| Compound | Symmetry | Case | experimental value | Functional | Remark | Result |
|---|---|---|---|---|---|---|
| Sc3AlN4 | Pm-3m, No. 221 | - | - | PBE | - | ΘD (elastic) 916.2 K |
| (001)-oriented GeSiO4 surface | P21, No. 4 | thickness t = 7.0 Å | - | HSE06@PBE | - | electron affinity χ 4.82 eV |
| Sn2S2SeTe | - | sheet | - | PBEsol | doubtful | electron work function 5.12 eV |
| LiPtAl2 | Fm-3m | neutral Al-on-Pt antisite, 32-atom cell, from the pure elements | - | PBEsol | doubtful | ΔEf 3.35 eV |
| MnFePtNi9 | Amm2, No. 38 | - | - | PBEsol | - | net magnetic moment μ 0.96 Bohr magnetons per atom |
| (11-20)-oriented δ1-MoN surface | - | thickness t = 5.7 Å | MoN (phase not stated): work function 5.33 eV (capacitor top electrode material) | r2SCAN | - | electron work function 4.43 eV |
| (100)-oriented beta-Ga2O3 surface | C2/m, No. 12 | thickness t = 6.0 Å | electron affinity 4 eV (single crystal, (100) face, photoemission spectroscopy) | PBEsol | - | electron affinity χ 4.86 eV |
| In2Al5 | C2/m | (100) surface, 13.4 Å film | - | PBEsol | doubtful | density of states within about 0.2 eV of the Fermi energy 0.424 states/eV per atom |
| (11-20)-oriented Cd3Zn2S3Se2 surface | R3m, No. 160 | thickness t = 4.0 Å | - | r2SCAN | - | avg. NN distance rNN 2.374 Å; geometric slab thickness excluding atomic radii 2.793 Å; shortest interatomic contact 2.246 Å |
| HfTi3O8 | P-4m2 | Nb substituting for Ti (site 2 of 2), 16.7% Nb | - | PBE | - | lattice constant a 3.883 Å; lattice parameter c 9.939 Å; avg. dopant–NN distance (6 neighbors) 1.999 Å; volumetric strain based on volume per atom 1.706 % |
| (11-20)-oriented LaY surface | P-6m2, No. 187 | thickness t = 7.1 Å | - | PBE | - | electron work function 2.88 eV |
| ilmenite-type LiNbO3 | - | zinc substitutional on lithium (ZnLi), substituted fraction x = 1/8 | - | PBEsol | - | substitution energy 3.01 eV |
| GaInAsSb | R3m | (11-20) surface, 6.6 Å film | - | PBEsol | doubtful: the gap is so narrow that the bands may be crossed or inverted | theoretical direct band gap 0.404 eV |
| Mn2SbPSe6 | - | sheet | - | PET-OMat-S (machine-learned potential) | doubtful: the cell and its end members may not have kept one structure | mixing energy relative to isostructural MnPSe3 and MnSbSe3 sheets -8.167 meV per atom |
| MnBi2Se2Te2 | R3m, No. 160 | sheet, 1 layer thick | - | LDA | - | maximum spin magnetic moment on a single atom 4.429 μB |
| (100)-oriented Ga6P3Sb2As surface | C2, No. 5 | thickness t = 18.4 Å | - | PBE | - | electron affinity χ 4.14 eV |
| SrCu2O2 | I41/amd, No. 141 | fluorine substitutional on oxygen (FO), with 12.5% fluorine | - | PBE | - | lattice parameter c 10.20 Å; avg. dopant–NN distance (2 neighbors) 2.496 Å; volumetric strain based on volume per atom 2.127 % |
| rhombohedral Sb2Se3 | R-3m | sheet, 1 layer | Sb2Se3 (orthorhombic, Pbnm setting, Pnma): ionisation energy 5.13 eV ((100) face, XPS valence band edge and secondary electron cut-off) | PBE+D3(BJ) | - | E_vac − E_VBM 5.38 eV |
| SnSi7C8 | Cm, No. 8 | - | - | HSE06@PBE | - | theoretical maximum gap around the Fermi energy 2.551 eV; theoretical occupied-unoccupied gap 2.551 eV |
| SrAuSi3 | I4mm | Ag substituting for Au, 1 in 5 | - | TPSS | - | density of states within about 0.4 eV of the Fermi energy 0.284 states/eV per atom |
| TiW2 | Fmmm | - | - | PBEsol | - | volume per atom 15.7 Å³ per atom |
| (110)-oriented zinc-blende HgSe surface | F-43m, No. 216 | thickness t = 20.0 Å | - | PBE | - | avg. NN distance rNN 2.674 Å; geometric slab thickness excluding atomic radii 18.13 Å; shortest interatomic contact 2.639 Å |
| (110)-oriented B1 LaSb surface | - | thickness t = 4.6 Å | - | r2SCAN | - | E_vac − E_VBM 4.03 eV |
| CsAgO | I4/mmm, No. 139 | - | volume 26.96 Å³/atom (diffraction) | PBE+D3(BJ) | - | volume per atom 27.1 Å³ per atom |
| (110)-oriented K2Se3 surface | Cmc21, No. 36 | thickness t = 12.0 Å | - | LDA | - | electron affinity χ 3.55 eV |
| (110)-oriented CrFeCoSi surface | F-43m, No. 216 | thickness t = 8.0 Å | - | revPBE | doubtful | density of states within about 0.2 eV of the Fermi energy 0.898 states/eV per atom; near-EF spin polarization 6.29 %; maximum spin magnetic moment on a single atom 2.577 μB |
| (0001)-oriented WMo2 surface | P-3m1, No. 164 | thickness t = 13.6 Å | - | r2SCAN+rVV10 | - | density of states within about 0.2 eV of the Fermi energy 0.786 states/eV per atom |
| Pt4Tl2Bi3I3 | Cm, No. 8 | - | - | r2SCAN+D3(BJ) | - | volume per atom 28.5 Å³ per atom |
| (11-20)-oriented RuCuAl4 surface | R-3m, No. 166 | thickness t = 4.1 Å | - | revPBE | doubtful: it includes the strain energy of another functional's geometry | γ_surf 1.35 J/m2 |
| Ti4HgPbC2 | P-6m2 | neutral Ti vacancy (site 1 of 2), 32-atom cell | - | optB88-vdW | - | density of states within about 0.4 eV of the Fermi energy 0.530 states/eV per atom |
| IrO2 | P42/mnm | Al substituting for Ir, 1 in 8 | - | PET-OMAD-S (machine-learned potential) | - | substitution energy -5.40 eV |
| orthorhombic PdGe | - | neutral antisite germanium on the palladium sublattice (GePd), 32-atom simulation cell, Ge-rich chemical potentials | - | r2SCAN | - | ΔEf 1.78 eV |